First-principles data

Compound; Symmetry; expt.; Functional; Result
orthorhombic CePt; #63; a = 3.884, b = 10.845, c = 4.516 Å (diffraction, on the paper's own axes); HSE06 hybrid DFT; "cell length a 3.929 Å; b-axis lattice constant 10.949 Å; lattice parameter c 4.571 Å"
A15 V3Ir; -; a = 4.786 Å (Cr3Si type); RPBE; cell length a 4.811 Å